Calculated properties

TiNb2Mo (110) surface in Fm-3m, 6.8 Å thick layer by HSE06 hybrid DFT -> density of states within about 0.2 eV of the Fermi level 1.011 states/eV per atom
Ca5Bi3O12 in P-62m, neutral O vacancy (VO) (5-fold site), 40-atom cell, μi = μi(pure element) by HSE06 hybrid DFT (remark: doubtful: it includes the strain energy of another functional's geometry) -> formation energy 1.14 eV
ordered AlAs0.5Sb0.5 in R-3m by GGA-PBEsol -> density of states within about 0.4 eV of the Fermi level 0.346 states/eV per atom
CuAlSeS in Cc by r2SCAN meta-GGA -> density 4.208 g/cm³, mean distance to the nearest neighbour 2.304 Å, lattice constant a 7.695 Å, lattice constant b 7.697 Å, lattice constant c 6.580 Å, β of the conventional cell 125.3 °
antifluorite Li2S in Fm-3m by GGA-PBEsol -> volume 15.1 Å³/atom [experiment: volume 15.62 Å³/atom (diffraction)]
TiPdNi4 in F-43m, neutral Ni vacancy, 24-atom cell, from the pure elements by HSE06 hybrid DFT (remark: doubtful: it includes the strain energy of another functional's geometry) -> formation energy -0.72 eV
Cu2In3GaTe8 in F222 by GGA-PBEsol -> density of states within about 0.4 eV of the Fermi level 0.561 states/eV per atom, energy of mixing from CuGa2Te4 and CuIn2Te4 in the P-42m structure 3.870 meV/atom
In3Ga3N4As2 in Cm by r2SCAN meta-GGA -> lattice constant a 13.48 Å, lattice constant b 3.561 Å, lattice constant c 8.746 Å